Calculated properties

HSEsol gives Ca3SiO (Imma) (uniaxial [100] strain of +2%, laterally clamped) a calculated electronic band gap of 0.51 eV. As measured, unstrained Ca3SiO (Imma) has a band gap of 0.87 eV (powder, diffuse reflectance).